Computed values

- Al1 Bi1 Fe2 O6 (R3): PET-OMat-S (machine-learned potential) volume 11.4 Å³/atom
- Cl5 Cr2 (C2/c): LDA volume 20.3 Å³/atom
- InBAsSb (R3m): GGA-PBE volume 22.1 Å³/atom
- F1 Li1, uniaxially strained by +0.5% along [001]: MACE-MPA-0 (machine-learned potential) volume 8.6 Å³/atom [lab value: unstrained F1 Li1 (Fm-3m): volume = 8.17 Å³/atom (diffraction)]
- fcc Ta: optB88-vdW volume 18.7 Å³/atom [lab value: Ta (P-421m): volume = 18.44 Å³/atom (295 K, diffraction)]
- corundum-type Cr₂O₃, (101̄0)-plane biaxial strain: -2%: rigid-ion Morse (force field) volume 9.6 Å³/atom [lab value: unstrained Cr2O3 (R-3c): volume = 9.64 Å³/atom (298 K, diffraction)]
- O2 Zr1 (Pca2₁): PET-MAD-S 1.6+D3(BJ) (machine-learned potential) volume 11.3 Å³/atom [lab value: volume = 11.28 Å³/atom (diffraction)]
- η-Hf₃N₂ (R3̄m), (0001)-plane biaxial strain: -2%: GGA-PBEsol volume 13.2 Å³/atom
- Al2 Rh1 Ru1 (P4/mmm): MACE-MPA-0 (machine-learned potential) volume 13.5 Å³/atom
- F1 K1 (Fm3̄m), (111)-plane biaxial strain: +2.4%: MACE-MPA-0 (machine-learned potential) volume 20.5 Å³/atom [lab value: unstrained F1 K1 (Fm-3m): volume = 19.11 Å³/atom (diffraction)]
- Cs1 Er1 Se4 (P4/nbm), uniaxially strained by +0.8% along [001]: GGA-PBEsol (remark: not the ground state) volume 28.3 Å³/atom
- Hf1 N4 Ta1 Zr2 (P3m1), (0001)-plane biaxial strain: -1%: GGA-PBE volume 11.5 Å³/atom
- As1 B2 Sb1 (P3m1), (0001)-plane biaxial strain: -1.6%: PET-OMAD-S (machine-learned potential) volume 15.3 Å³/atom
- Mo1 N2 Zr1 (P3̄m1): GGA-PBEsol volume 10.8 Å³/atom
- Nb1 P2 Ta1 (Pmm2): PET-OMAD-S (machine-learned potential) volume 15.5 Å³/atom
- alpha-quartz SiO₂ (P3₂21), uniaxially strained by +3% along [0001]: GGA-PBE volume 13.8 Å³/atom [lab value: unstrained SiO2 (P3221): volume = 12.58 Å³/atom (298 K, diffraction)]
- Fe4 Lu1 O7 Sr1 (Cc): PBE+U volume 13.7 Å³/atom
- elpasolite Cs2LiYCl6 (Fm-3m): GGA-PBEsol volume 27.7 Å³/atom [lab value: volume = 28.82 Å³/atom (diffraction)]
- Co1 Ge2 Hf1 Si2 (R3m), (112̄0)-plane biaxial strain: -3%: GGA-PBE volume 15.9 Å³/atom
- Ag3In3Bi2 (Pm), +1% biaxial strain in the (001) plane: r²SCAN volume 24.9 Å³/atom
- Hg1 Te6 Zn5 (Cm), (100)-plane biaxial strain: -1%: r²SCAN volume 29.2 Å³/atom
- Mg3 O5 Zn2 (C2/m), uniaxially strained by -1.5% along [001]: rigid-ion Morse (force field) volume 9.3 Å³/atom
- Ru5Ir (R32): r²SCAN volume 13.7 Å³/atom
- L1₂-ordered Pt₃Ag: PET-OMAD-S (machine-learned potential) volume 15.3 Å³/atom [lab value: volume = 14.83 Å³/atom (diffraction)]
- Nb2WCrN4 (Amm2): GGA-PBEsol volume 9.9 Å³/atom
- GaInAsBi (P3m1), +1% biaxial strain in the (11-20) plane: LDA volume 29.2 Å³/atom
- PrOBr (P4/nmm): PET-OMat-S (machine-learned potential) volume 24.2 Å³/atom [lab value: volume = 20.59 Å³/atom (293 K, diffraction)]
- rutile IrO₂, (110)-plane biaxial strain: -1%: r²SCAN volume 10.6 Å³/atom [lab value: unstrained IrO2 (P42/mnm): volume = 10.68 Å³/atom (diffraction)]
- B2 La1 (P6/mmm), (112̄0)-plane biaxial strain: +3%: PET-MAD-S 1.6 (machine-learned potential) volume 14.2 Å³/atom
- C1 Hf1 N1 Ti1 (P4/mmm), (100)-plane biaxial strain: -0.8%: GGA-PBEsol volume 10.7 Å³/atom
- Bi2O2Te (R3m), at 8 GPa: optB88-vdW volume 20.0 Å³/atom
- ScGaAl6N8 (C2/m): MACE-MPA-0 (machine-learned potential) volume 9.1 Å³/atom